Computed values

Within r2SCAN, Mg2NiIrO6 (P21/c, #14) is found to have a volume of 10 Å³/atom.
cubic Na3SbSe4 was studied in r2SCAN+rVV10, where its volume equals 26 Å³/atom. Experiment gives it a volume of 26.38 Å³/atom (diffraction).